First-principles data

With hybrid DFT (HSE06), we obtain for Sc(OCN)(OH)2 (space group Cc) a total magnetic moment per atom of 0.00 μB per atom.

With DFT (r2SCAN), we obtain for the CuPt3BS5 (121) surface (space group P222_1) (remark: may be polar) a specific surface energy of 0.88 J m-2.

Calculations on the (01-12) surface of CoCu (space group P-3m1) with DFT (r2SCAN) yield a specific surface energy of 1.96 J m-2.

Calculations on ordered Hf0.75Zr0.25N (space group Pm-3m) with DFT (r2SCAN) yield a computed band gap Eg of 0.00 eV.

Calculations on W7N (space group I4/mmm) with DFT (r2SCAN) yield a total magnetic moment per atom of 0.00 μB per atom.

With r2SCAN+U, we obtain for NiTe2O5 (space group Pnma) (temperature: 300) a r2SCAN+U BTE 4ph share of heat-carrying phonon scattering at T = 300 K of 11.1 % and a Λ50 (r2SCAN+U phonon BTE, 300 K) of 30.7 nm.

With DFT-PBEsol, we obtain for Ti4NbN4 (space group I4/m) a shear modulus μ of 153 GPa and a Young's modulus of 385 GPa.

Calculations on Li2ScZr4Se8 (space group C2/m) with DFT (r2SCAN) yield a ratio of the second-largest to the largest principal plasma energy of 0.98, a solar-weighted absorptance of a planar surface of 61 %, a luminous transmittance in daylight (200 nm film) of 3 %, a plasmonic figure of merit −ε′/ε″ at 555 nm of 0.00, a reflectivity R(λ = 555 nm) of 20 % and a reflectivity difference ΔR between polarisations at λ = 555 nm of 6 points.

Experiment gives MnTe (F-43m) a Young's modulus of 34 GPa (film, nanoindentation on the). With r2SCAN+rVV10, we obtain for zinc-blende manganese telluride a shear modulus μ of 12 GPa and a Young's modulus of 32 GPa.

Measurements on GaP (zincblende, F-43m) find a static permittivity of 11.1 (300 K). With r2SCANh, we obtain for 6H-GaP (space group P63mc) an ε(0) of 10.8.

With Boltzmann equation in r2SCAN, with Sc's mass set to 115, we obtain for KZn2ScO4 (space group R-3m) (temperature: 300, mass of: Sc, mass: 115.0) a directionally averaged κL at 300 K from the r2SCAN phonon BTE with one element's mass altered of 12.92 W/(m K), a lattice thermal conductivity along the most conductive direction at 300 K (BTE, r2SCAN, atomic mass of one element changed) of 15.51 W/(m K), a lowest directional κL at 300 K (r2SCAN, phonon BTE, mass of one element altered) of 7.75 W/(m K), a lattice thermal conductivity anisotropy κ_max/κ_min at 300 K with one element's mass changed (BTE, r2SCAN) of 2.00, a mean phonon thermal conductivity of the isotopically pure crystal at 300 K from the Boltzmann transport equation in r2SCAN, with the mass of one element altered of 13.36 W/(m K) and a mean fractional linewidth ⟨Γ/ω⟩ at T = 300 K from the phonon BTE (r2SCAN, one element assigned a different mass) of 1.92 %.

Calculations on Sn8Si4TeSe5S10 (space group P1) with DFT (r2SCAN) yield an atomic volume of 27.1 Å3/atom.

With DFT (r2SCAN), we obtain for ZnCo2S4 (space group Fd-3m) a formation energy from the elements of -0.65 eV atom⁻¹.

Calculations on ordered Cd0.5Zn0.5Se0.5S0.5 (space group P3m1) with r2SCAN+rVV10 yield a crystallographic density Dx of 5.07 g cm⁻³ and a cohesive energy (E_coh) of 2.99 eV atom⁻¹.

Calculations on the InGeTaO6 (210) surface (space group P4_2nm) with DFT (r2SCAN) yield a specific surface energy of 1.38 J m-2.

In the lab, Hg(NH2)Cl (Pmm2) shows a density of 5.56 g/cm³ (X-ray density, X-ray powder diffraction). With r2SCAN+rVV10, we obtain for Hg(NH2)Cl (space group Pmma) a crystallographic density Dx of 5.60 g cm⁻³, an energy above the convex hull of competing phases of 124 meV/atom and a cohesive energy (E_coh) of 2.76 eV atom⁻¹.